Rb4IrO4 [I4/m]
functional: r2SCAN
remark: not the ground state
volume: 20.9 Å³ per atom

monoclinic Zn$_{2}$CdSSe$_{2}$ [Cm]
functional: PBEsol
volume: 23.0 Å³ per atom

hexagonal In$_{3}$CuAg$_{3}$ [P6$_{3}$/mmc]
functional: r2SCAN
volume: 19.7 Å³ per atom

RuPdSb [F-43m]
functional: optB86b-vdW
volume: 18.6 Å³ per atom

monoclinic Sn$_{2}$SbAsSTe$_{4}$ [C2/m]
functional: rev-vdW-DF2
volume: 29.6 Å³ per atom

KAg3ZrSe2S2 [Cmm2]
functional: MS-PBEl
volume: 28.9 Å³ per atom

monoclinic Hf$_{3}$C$_{2}$ [C2/m]
functional: PBEsol
volume: 14.6 Å³ per atom

VLiSi$_{2}$O$_{6}$ clinopyroxene [C2/c]
functional: r2SCAN+D3(BJ)
volume: 10.3 Å³ per atom
experimental value: volume = 10.33 Å³/atom (diffraction)

monoclinic Ga$_{2}$La$_{6}$BC [Cm]
functional: r2SCAN
volume: 27.4 Å³ per atom

hexagonal CuNi$_{3}$Co$_{3}$ [P6$_{3}$/m]
functional: EAM (force field)
volume: 11.2 Å³ per atom

monoclinic Zn$_{5}$Mn$_{2}$ [C2/c]
functional: PET-OMat-S (machine-learned potential)
remark: not the ground state
volume: 14.2 Å³ per atom

tetragonal In$_{3}$Y$_{2}$La [P4/mmm]
functional: PET-OMat-S (machine-learned potential)
volume: 28.0 Å³ per atom